Simulation summary

At the PBE+D3(BJ) level, Bi₄Se₃S₃ [#10] shows a density of 7.210 g/cm3, a mean nearest-neighbour (NN) spacing of 2.811 Å, an a-axis lattice constant of 7.046 Å, a b-axis length of 4.076 Å, a c lattice constant of 9.640 Å and a β angle of the conventional unit cell of 103.5 deg.
At the PBEsol level, Ta2NbCo3Ge2Si [Amm2] shows a density of 11.00 g/cm3, a mean nearest-neighbour (NN) spacing of 2.436 Å, an a-axis lattice constant of 3.661 Å, a b-axis length of 10.71 Å, a c lattice constant of 6.197 Å and an average distance d_avg from Nb to the 15 nearest atoms of 2.876 Å.
At the PBEsol level, InAlGa₂PAs₃ [#6] shows a density of 4.778 g/cm3, a mean nearest-neighbour (NN) spacing of 2.434 Å, an a-axis lattice constant of 5.704 Å, a b-axis length of 4.037 Å, a c lattice constant of 8.105 Å and a β angle of the conventional unit cell of 90.04 deg.
At the PBEsol level, In₈Sb₃PAs₄ [#160] shows a density of 5.546 g/cm3, a mean nearest-neighbour (NN) spacing of 2.650 Å, an a-axis lattice constant of 8.807 Å, a c lattice constant of 21.59 Å, an average distance d_avg from P to the 4 nearest atoms of 2.603 Å and an average distance d_avg from Sb to the 4 nearest atoms of 2.774 Å.
At the PBEsol level, Mg2SnO2Se2 [Cm] shows a density of 3.977 g/cm3, a mean nearest-neighbour (NN) spacing of 2.116 Å, an a-axis lattice constant of 11.07 Å, a b-axis length of 9.212 Å, a c lattice constant of 5.853 Å and a β angle of the conventional unit cell of 91.05 deg.
According to PBEsol, In4GaSb3P2 [Imm2] has a density of 5.422 g/cm3, a mean nearest-neighbour (NN) spacing of 2.565 Å, an a-axis lattice constant of 4.367 Å, a b-axis length of 21.76 Å, a c lattice constant of 6.164 Å and an average distance d_avg from P to the 4 nearest atoms of 2.531 Å.
According to PBE, WTeMoO₉ [#38] has a density of 5.479 g/cm3, a mean nearest-neighbour (NN) spacing of 1.907 Å, an a-axis lattice constant of 3.821 Å, a b-axis length of 5.400 Å, a c lattice constant of 16.20 Å and an average distance d_avg from W to the 6 nearest atoms of 1.911 Å.
According to PBEsol, Zr₂GeSi₃N₈ [#6] has a density of 4.203 g/cm3, a mean nearest-neighbour (NN) spacing of 1.799 Å, an a-axis lattice constant of 8.001 Å, a b-axis length of 3.083 Å, a c lattice constant of 8.021 Å and a β angle of the conventional unit cell of 115.7 deg.
According to LDA, Hf₂CN [#12] has a density of 13.74 g/cm3, a mean nearest-neighbour (NN) spacing of 2.235 Å, an a-axis lattice constant of 12.05 Å, a b-axis length of 3.158 Å, a c lattice constant of 7.661 Å and a β angle of the conventional unit cell of 107.6 deg.
According to PBE, Ca₄SnPbO₈ [#10] has a density of 5.242 g/cm3, a mean nearest-neighbour (NN) spacing of 2.217 Å, an a-axis lattice constant of 5.849 Å, a b-axis length of 3.363 Å, a c lattice constant of 9.892 Å and a β angle of the conventional unit cell of 90.35 deg.
According to r2SCAN, Mg₃CdO₄ [#221] has a density of 4.885 g/cm3, a mean nearest-neighbour (NN) spacing of 2.196 Å, an a-axis lattice constant of 4.393 Å, an average distance d_avg from Mg to the 6 nearest atoms of 2.196 Å and an average distance d_avg from Cd to the 6 nearest atoms of 2.196 Å.
At the PBEsol level, AlGaB₂As₄ [#111] shows a density of 4.839 g/cm3, a mean nearest-neighbour (NN) spacing of 2.212 Å, an a-axis lattice constant of 5.154 Å, a c lattice constant of 5.399 Å, an average distance d_avg from Al to the 4 nearest atoms of 2.394 Å and an average distance d_avg from B to the 4 nearest atoms of 2.150 Å.
At the PBEsol level, Na₂LiSc₃N₃Cl₃ [#8] shows a density of 3.032 g/cm3, a mean nearest-neighbour (NN) spacing of 2.326 Å, an a-axis lattice constant of 5.801 Å, a b-axis length of 10.05 Å, a c lattice constant of 6.607 Å and a β angle of the conventional unit cell of 107.0 deg.
According to PBE, MgTiO₃ [#12] has a density of 3.719 g/cm3, a mean nearest-neighbour (NN) spacing of 1.911 Å, an a-axis lattice constant of 11.28 Å, a b-axis length of 2.967 Å, a c lattice constant of 6.623 Å and a β angle of the conventional unit cell of 104.6 deg. In the lab, MgTiO3 (hexagonal, R-3) shows a density of 4 g/cm³ (approximate).
At the rev-vdW-DF2 level, WMo₃SeSTe₆ [#6] shows a density of 7.801 g/cm3, a mean nearest-neighbour (NN) spacing of 2.605 Å, an a-axis lattice constant of 5.979 Å, a b-axis length of 3.460 Å, a c lattice constant of 13.87 Å and a β angle of the conventional unit cell of 90.05 deg.
At the PBE level, SnPb₃Te₄ [#221] shows a density of 7.471 g/cm3, a mean nearest-neighbour (NN) spacing of 3.263 Å, an a-axis lattice constant of 6.527 Å, an average distance d_avg from Sn to the 6 nearest atoms of 3.263 Å and an average distance d_avg from Pb to the 6 nearest atoms of 3.263 Å.
At the PBEsol level, Ca₂Cu₃O₅ [#71] shows a density of 5.245 g/cm3, a mean nearest-neighbour (NN) spacing of 2.024 Å, an a-axis lattice constant of 3.144 Å, a b-axis length of 3.841 Å, a c lattice constant of 18.39 Å and an average distance d_avg from Ca to the 8 nearest atoms of 2.484 Å.
At the PBEsol level, MgZn₃O₄ [#221] shows a density of 6.108 g/cm3, a mean nearest-neighbour (NN) spacing of 2.130 Å, an a-axis lattice constant of 4.260 Å, an average distance d_avg from Mg to the 6 nearest atoms of 2.130 Å and an average distance d_avg from Zn to the 6 nearest atoms of 2.130 Å.
At the PBEsol level, CsTiICl₂ [#123] shows a density of 4.302 g/cm3, a mean nearest-neighbour (NN) spacing of 2.806 Å, an a-axis lattice constant of 5.067 Å, a c lattice constant of 5.692 Å, an average distance d_avg from Cl to the 2 nearest atoms of 2.533 Å and an average distance d_avg from I to the 2 nearest atoms of 2.846 Å.
At the PBEsol level, W₂MoGe₆ [#21] shows a density of 11.12 g/cm3, a mean nearest-neighbour (NN) spacing of 2.639 Å, an a-axis lattice constant of 4.785 Å, a b-axis length of 8.309 Å, a c lattice constant of 6.754 Å and an average distance d_avg from Ge to the 10 nearest atoms of 2.716 Å.
According to PBEsol, Ge2SnSi3N8 [Pm] has a density of 4.586 g/cm3, a mean nearest-neighbour (NN) spacing of 1.784 Å, an a-axis lattice constant of 7.812 Å, a b-axis length of 3.046 Å, a c lattice constant of 7.945 Å and a β angle of the conventional unit cell of 118.2 deg.
According to PBEsol, Cs₂PbGeBr₆ [#225] has a density of 4.677 g/cm3, a mean nearest-neighbour (NN) spacing of 3.007 Å, an a-axis lattice constant of 11.33 Å and an average distance d_avg from Br to the 2 nearest atoms of 2.833 Å.
At the r2SCAN level, Sc₃AlN₄ [#13] shows a density of 4.221 g/cm3, a mean nearest-neighbour (NN) spacing of 2.163 Å, an a-axis lattice constant of 5.388 Å, a b-axis length of 6.248 Å, a c lattice constant of 5.397 Å and a β angle of the conventional unit cell of 109.3 deg.
At the PBE+D3(BJ) level, orthorhombic SiS₂ shows a density of 2.143 g/cm3, a mean nearest-neighbour (NN) spacing of 2.142 Å, an a-axis lattice constant of 5.407 Å, a b-axis length of 9.562 Å, a c lattice constant of 5.527 Å and an average distance d_avg from S to the 2 nearest atoms of 2.142 Å. In the lab, it shows a density of 2.02 g/cm³ (orthorhombic) and a = 5.564 Å (structure determination, on the paper's own axes).
According to PBE, Te₄Se₅ [#1] has a density of 5.281 g/cm3, a mean nearest-neighbour (NN) spacing of 2.586 Å, an a-axis lattice constant of 7.007 Å, a b-axis length of 7.066 Å, a c lattice constant of 7.109 Å and an average distance d_avg from Te to the 2 nearest atoms of 2.639 Å.
At the PBE level, Ga₃AlO₆ [#146] shows a density of 5.676 g/cm3, a mean nearest-neighbour (NN) spacing of 1.925 Å, an a-axis lattice constant of 4.995 Å, a c lattice constant of 13.49 Å and an average distance d_avg from Ga to the 6 nearest atoms of 2.027 Å.
According to PBE, AlInGaTe2S2 [Pm] has a density of 4.448 g/cm3, a mean nearest-neighbour (NN) spacing of 2.529 Å, an a-axis lattice constant of 7.416 Å, a b-axis length of 3.992 Å, a c lattice constant of 13.40 Å and a β angle of the conventional unit cell of 92.07 deg.
At the r2SCAN level, AlInGa2Sb4 [P-42m] shows a density of 5.220 g/cm3, a mean nearest-neighbour (NN) spacing of 2.692 Å, an a-axis lattice constant of 6.247 Å, a c lattice constant of 6.262 Å, an average distance d_avg from Al to the 4 nearest atoms of 2.685 Å and an average distance d_avg from Ga to the 4 nearest atoms of 2.676 Å.
According to r²SCAN+D3(BJ), Hg₄TeSO₈ [#3] has a density of 7.246 g/cm3, a mean nearest-neighbour (NN) spacing of 1.817 Å, an a-axis lattice constant of 6.419 Å, a b-axis length of 4.566 Å, a c lattice constant of 8.526 Å and a β angle of the conventional unit cell of 91.65 deg.
According to PBE+D3(BJ), CdZnAs2S6 [C2] has a density of 4.025 g/cm3, a mean nearest-neighbour (NN) spacing of 2.272 Å, an a-axis lattice constant of 6.178 Å, a b-axis length of 10.71 Å, a c lattice constant of 6.801 Å and a β angle of the conventional unit cell of 107.6 deg.
At the PBE level, MgCdZn2O4 [Pm] shows a density of 5.131 g/cm3, a mean nearest-neighbour (NN) spacing of 2.019 Å, an a-axis lattice constant of 5.427 Å, a b-axis length of 3.362 Å, a c lattice constant of 5.880 Å and a β angle of the conventional unit cell of 90.22 deg.
At the PBEsol level, Si5C3 [P-43m] shows a density of 2.934 g/cm3, a mean nearest-neighbour (NN) spacing of 1.986 Å, an a-axis lattice constant of 4.640 Å, an average distance d_avg from Si to the 4 nearest atoms of 2.047 Å and an average distance d_avg from C to the 4 nearest atoms of 1.959 Å.